First-principles data

Cs3Bi2Br9 [P-3m1], on the r2SCAN+rVV10 structure by HISS → computed E_gap 3.39 eV; vs experiment: optical gap 2.58 eV (layered vacancy-ordered triple perovskite, powder, 300 K, diffuse reflectance)
Cs3Nb2AsSe11 [Cc], on the r2SCAN+rVV10 structure by G₀W₀@PBE → computed E_gap 2.23 eV
monoclinic thallium gallium diselenide by vdW-DF3-opt2 (remark: it relaxed far from the starting structure) → computed E_gap 1.16 eV; vs experiment: band gap 1.93 eV
barium hexaboride [#221], at the r²SCAN equilibrium geometry by HSE06 with spin-orbit coupling → computed E_gap 0.39 eV
scheelite-type NaIO4 [I41/a] by PBE0 → computed E_gap 4.85 eV
jeppeite (potassium hexatitanate) by DFT-HSE06 → computed E_gap 4.55 eV; vs experiment: band gap 3.5 eV (powder)
layered perovskite distrontium ruthenate [#139] by B3LYP → computed E_gap 1.85 eV
Ga4SnS7 [#7], at the r²SCAN equilibrium geometry by DFT-HSE06 → computed E_gap 3.25 eV; vs experiment: band gap 3.1 eV